{"compound": "SnBr3", "space_group": "R-3", "method": "r2SCAN+D3(BJ)", "V/N [Å^3/atom]": 39.5}
{"compound": "KTlAu2I4", "space_group": "I222", "system": "-2.4% biaxial strain in the (010) plane", "method": "HSE06", "V/N [Å^3/atom]": 40.8}
{"compound": "Nb3TeI7", "space_group": "P3m1", "system": "uniaxial [11-20] strain of +1.6%", "method": "PET-OMAD-S+D3(BJ) (machine-learned potential)", "V/N [Å^3/atom]": 28.9}
{"compound": "elpasolite Cs2NaYBr6", "space_group": "Fm-3m", "experiment": "volume = 36.12 Å³/atom (diffraction)", "method": "PBEsol", "V/N [Å^3/atom]": 35.3}
{"compound": "TiCrAl6", "space_group": "P4/mmm", "method": "PBEsol", "V/N [Å^3/atom]": 14.8}
{"compound": "Ba4Al6O12Se", "space_group": "I-43m", "method": "MACE-MPA-0 (machine-learned potential)", "V/N [Å^3/atom]": 19.5}
{"compound": "CrPtPdNi", "space_group": "P2/m", "system": "+0.8% biaxial strain in the (010) plane", "method": "SevenNet-l3i5 (machine-learned potential)", "V/N [Å^3/atom]": 13.7}
{"compound": "Sc2Se3 (scandium(III) selenide)", "space_group": "Fddd", "system": "uniaxial [001] strain of +3%", "method": "MACE-MPA-0 (machine-learned potential)", "V/N [Å^3/atom]": 25.0}
{"compound": "GeSb2Te4 (GST124)", "space_group": "R3m", "method": "rev-vdW-DF2", "V/N [Å^3/atom]": 31.7}
{"compound": "W4Cr9", "space_group": "R-3m", "system": "(0001)-plane biaxial strain: -0.8%", "method": "MACE-MPA-0 (machine-learned potential)", "V/N [Å^3/atom]": 13.0}
{"compound": "Hf6PtAl2", "space_group": "P-62m", "method": "MACE-MPA-0 (machine-learned potential)", "V/N [Å^3/atom]": 20.0}
{"compound": "NbWCu2Rh2", "space_group": "Imm2", "method": "r2SCAN", "V/N [Å^3/atom]": 14.1}
{"compound": "Ta2Cr3Ru", "space_group": "R-3m", "method": "MACE-MPA-0 (machine-learned potential)", "V/N [Å^3/atom]": 14.2}
{"compound": "W2Fe6SiGe3", "space_group": "I4mm", "system": "(001)-plane biaxial strain: -1.2%", "method": "r2SCAN", "V/N [Å^3/atom]": 11.6}
{"compound": "Au6In", "space_group": "R-3", "system": "at 5 GPa", "method": "PBEsol", "V/N [Å^3/atom]": 17.3}
{"compound": "La8Sb3As2S3", "space_group": "C2/m", "system": "uniaxial [001] strain of +0.5%", "method": "HSE06", "V/N [Å^3/atom]": 30.1}
{"compound": "Ge9Sn", "space_group": "I-4", "method": "r2SCAN", "V/N [Å^3/atom]": 23.9}
{"compound": "Y6ScInN8", "space_group": "P2/m", "system": "(100)-plane biaxial strain: -1%", "method": "PET-MAD-S 1.6 (machine-learned potential)", "V/N [Å^3/atom]": 13.8}
{"compound": "Pb3Au2Hg2Sb4", "space_group": "P-3m1", "method": "r2SCAN", "V/N [Å^3/atom]": 28.5}
{"compound": "V4Mn4Co", "space_group": "I4/mmm", "method": "PBEsol", "V/N [Å^3/atom]": 11.4}
{"compound": "LiLaO2", "space_group": "R-3m", "method": "MACE-MPA-0+D3(BJ) (machine-learned potential)", "V/N [Å^3/atom]": 14.0}
{"compound": "Ni2CoSn", "space_group": "F-43m", "method": "r2SCAN", "remark": "doubtful", "V/N [Å^3/atom]": 13.0}
{"compound": "FeNi2Ga", "space_group": "P4/mmm", "system": "P = 5 GPa", "method": "PBEsol", "V/N [Å^3/atom]": 11.0}
{"compound": "Cd2SnGeP3As", "space_group": "Pm", "method": "MACE-MPA-0 (machine-learned potential)", "V/N [Å^3/atom]": 25.9}
{"compound": "SnSiC4P8", "space_group": "P-43m", "method": "PBEsol", "V/N [Å^3/atom]": 59.6}
{"compound": "rock-salt InN", "space_group": "Fm-3m", "system": "-2.4% biaxial strain in the (001) plane", "experiment": "unstrained InN (P63mc): volume = 15.39 Å³/atom (diffraction)", "method": "WC", "V/N [Å^3/atom]": 12.5}
{"compound": "Hg2Zn5S7", "space_group": "R3m", "method": "HISS", "V/N [Å^3/atom]": 21.2}
{"compound": "V2O", "space_group": "P-3m1", "method": "LAK", "V/N [Å^3/atom]": 10.8}
{"compound": "Ba4Sn2Bi5", "space_group": "P2/m", "method": "PET-OMat-S (machine-learned potential)", "V/N [Å^3/atom]": 39.1}
{"compound": "gamma-YDS", "experiment": "Y2Si2O7 (C2/m): volume = 12.92 Å³/atom (280 K, diffraction)", "method": "MACE-MPA-0 (machine-learned potential)", "V/N [Å^3/atom]": 13.3}
{"compound": "Fe4Ga", "space_group": "I4/m", "method": "PBEsol", "V/N [Å^3/atom]": 11.7}
{"compound": "MnCr2SiSe6", "space_group": "R3", "method": "PBEsol", "V/N [Å^3/atom]": 19.3}